DFT results

orthorhombic TlBr
functional: DFT (LDA)
average volume per atom: 30.5 Å³ per atom
experiment: TlBr (Pm-3m): volume = 31.52 Å³/atom (diffraction)

Hf₆In₂N in P3̄m1, #164
functional: rVV10
average volume per atom: 20.0 Å³ per atom

LaO₂ in C2/m, #12
functional: DFT-PBEsol
average volume per atom: 15.1 Å³ per atom

Si2CSn in Fmm2
functional: DFT-PBEsol
average volume per atom: 18.5 Å³ per atom